Calculated properties

Calculations on Cd5SeTe4 in I-4 with PBE0@PBE yield a theoretical energy band gap of 1.9 eV. When Cd5SeTe4 (alloy, F-43m) is measured, the band gap is 1.43 eV (photoluminescence).
Calculations on hexagonal In2SbAs in P-6m2, No. 187 with sX-LDA yield a theoretical energy band gap of 0.0 eV. As measured, InAs0.50Sb0.50 (alloy, zinc blende, F-43m) has a band gap of 0.11 eV (film, 5 K, magneto-infrared transmission).